MgCl2 (magnesium chloride) in P63/mmc, hexagonal; GW (G0W0 from PBE); calculated bandgap: 6.40 eV [measured: MgCl2 (R-3m): band gap = 7.5 eV (estimated from Cl K X-ray emission and absorption spectra)]
Sn3Pb3C4Ge2 in P3m1, trigonal, at 4.5 GPa; PBE; calculated bandgap: 0.00 eV
KLaSn2O6 in P4/mmm, tetragonal; PBE; CBM effective mass: 0.19 m_e
BaCaSn2O6 in P4/mmm, tetragonal; PBEsol; volume per atom: 13.5 Å^3/atom